First-principles data

DFT-LDA predicts that orthorhombic Li8SnPbO8 in Amm2 has an average electron effective mass of 0.54 m_e.
r2SCAN meta-GGA gives hexagonal La2PtAs2 in P6_3/mmc (+3% (0001) biaxial strain) a DOS within ~0.2 eV of E_F of 0.053 states/eV per atom, a strain energy of 26.10 meV atom⁻¹ and a ⟨σ_∥⟩ (tension positive) of 5.334 GPa.
r2SCAN meta-GGA gives tetragonal RbKCdO2 in I4mm (-1.5% (001) biaxial strain) an average electron effective mass of 0.72 m_e.
HSE06 hybrid DFT predicts that trigonal SrB2O3F2 in P31m has a lattice parameter a of 4.468 angstrom, a c lattice constant of 4.639 angstrom, a mass per unit volume of 4.042 g cm⁻³ and an avg. NN distance r_NN of 1.599 angstrom.
r2SCAN meta-GGA gives PbSi4O9 in P-6c2 a mass per unit volume of 4.585 g cm⁻³, an avg. NN distance r_NN of 1.703 angstrom, a lattice parameter a of 6.416 angstrom, a c lattice constant of 9.419 angstrom and an average nearest-neighbor distance at the 6-coordinate Pb site of 2.689 angstrom.
BLYP gives triclinic FeWO4 in P-1 a DOS within ~0.4 eV of E_F of 0.492 states/eV per atom, a spin polarization P close to the Fermi level of -99.82 % and a largest atomic spin magnetic moment of 3.591 μB. As measured, FeWO4 (P2/c) has an ordered moment of 4.75 μB (for Fe, 30 K, neutron powder diffraction).
rSCAN gives scheelite-type CaMoO4 in I4_1/a (shear strain of +2.25% between the [110] and [001] directions) a calculated E_g of 3.85 eV. In experiments on unstrained CaMoO4 (I41/a), the band gap is 4.76 eV (single crystal, optical absorption edge).
DFT (PBEsol) predicts that rhombohedral PtTi in R-3m has a DOS within ~0.4 eV of E_F of 1.239 states/eV per atom and a ΔE relative to P213 of 206.3 meV atom⁻¹.